Calculated properties

PBEsol gives Ca<sub>2</sub>YSbO<sub>6</sub> [Fm-3m, cubic] an atomic volume of 13.9 Å^3/atom. GFN1-xTB (tight binding) gives ramsdellite titania (-2.4% uniaxial strain along [001]) an atomic volume of 9.7 Å^3/atom. When unstrained TiO2 (Pnma) is measured, the volume is 11.43 Å³/atom (diffraction). HSE06 predicts that boron antimonide (BSb) [P4<sub>2</sub>/mnm, tetragonal] has an atomic volume of 18.9 Å^3/atom. PET-OMat-S (machine-learned potential) predicts that RhCo<sub>7</sub> [Fm-3m, cubic] (+1.5% biaxial strain in the (001) plane) has an atomic volume of 11.5 Å^3/atom.